TaNbCN (space group P3m1) by PET-MAD-S 1.6 (machine-learned potential) => atomic volume 10.9 A^3/atom
Hf2IrAgSn2 (space group R3m), +1.6% uniaxial deformation along [1-100] by DFT-LDA => atomic volume 20.9 A^3/atom
CuZr (space group Cm), -2% biaxial strain in the (100) plane by PET-OMAD-S (machine-learned potential) => atomic volume 16.7 A^3/atom
Gd2EuPd9As6 (space group C2/m) by PBE+U => atomic volume 18.6 A^3/atom
lead zirconate titanate 50/50 (space group Pmm2) by GGA-PBE => atomic volume 14.3 A^3/atom
B20 ruthenium monosilicide by DFT-LDA => atomic volume 12.7 A^3/atom
Al3AsSb2 (space group P-4m2) by GGA-PBE => atomic volume 27.9 A^3/atom
TaNbRu2 (space group P4/mmm) by GGA-PBE => atomic volume 16.1 A^3/atom
Ag2In (space group P6_3/mmc), at 5 GPa by GGA-PBE => atomic volume 18.6 A^3/atom
MgCdZn2S4 (space group P3m1), +1.5% uniaxial deformation along [11-20] by PBE+D3(BJ) => atomic volume 22.1 A^3/atom
Mg2Zn3S5 (space group R3m) by GGA-PBE => atomic volume 21.3 A^3/atom
Mo3Ag (space group P2/m), +3% uniaxial deformation along [100] by DFT-LDA => atomic volume 15.3 A^3/atom
Co3NiSi4 (space group P2_1), under biaxial strain of +3% in the (100) plane by GGA-PBE => atomic volume 11.5 A^3/atom
tricalcium diphosphide (space group P-3m1), +1% uniaxial deformation along [11-20] by DFT-LDA => atomic volume 24.1 A^3/atom
RhCoCuNi (space group C2) by GGA-PBE => atomic volume 12.2 A^3/atom
LaBiAl2O6 (space group P-3m1) by r2SCAN meta-GGA => atomic volume 13.2 A^3/atom
PbSb (space group P-6m2) by PET-OMAD-S (machine-learned potential) => atomic volume 28.2 A^3/atom
Fe7Co (space group Im-3m), under biaxial strain of -1% in the (001) plane by EAM (force field) => atomic volume 11.6 A^3/atom
Al4As3Bi (space group P3m1) by SevenNet-l3i5+D3(BJ) (machine-learned potential) => atomic volume 24.8 A^3/atom
lutetium orthotantalate (space group P-4m2) by MACE-MPA-0 (machine-learned potential) => atomic volume 11.2 A^3/atom [experiment: LuTaO4 (P2/c): volume 11.92 Å³/atom (diffraction)]
SrCaZr2O6 (space group P4/mmm) by r2SCAN meta-GGA => atomic volume 14.1 A^3/atom
CoTiAl2 (space group R3m) by EAM (force field) (remark: doubtful: it relaxed to a cell whose proportions differ from the given one's by over 8%) => atomic volume 15.5 A^3/atom
TiNbO4 (space group P-4m2) by PET-OMat-S (machine-learned potential) => atomic volume 10.6 A^3/atom
In2GaAl3N6 (space group Cm) by PET-OMat-S (machine-learned potential) => atomic volume 12.5 A^3/atom
Cs2PbGeCl6 (space group P4/mmm) by PET-OMat-S (machine-learned potential) => atomic volume 34.3 A^3/atom
CaHfH6 (space group R-3m) by GGA-PBE => atomic volume 7.6 A^3/atom
hafnium titanate (space group P-42_1m) by MACE-MPA-0 (machine-learned potential) => atomic volume 11.7 A^3/atom
TiPBr (space group P3m1), under biaxial strain of -1.5% in the (0001) plane by MACE-MPA-0+D3(BJ) (machine-learned potential) => atomic volume 22.2 A^3/atom
scandium orthotantalate (space group P-4m2) by rev-vdW-DF2 => atomic volume 10.6 A^3/atom
BaSrRu2O6 (space group Amm2), under biaxial strain of -0.75% in the (100) plane by MACE-MPA-0 (machine-learned potential) => atomic volume 13.1 A^3/atom
TiSiC2 (space group P63mc), -1.5% biaxial strain in the (0001) plane by PET-OMAD-S (machine-learned potential) => atomic volume 11.4 A^3/atom
Zr4Al3 (space group P6/mmm), under biaxial strain of +2.4% in the (0001) plane by r2SCAN meta-GGA => atomic volume 20.4 A^3/atom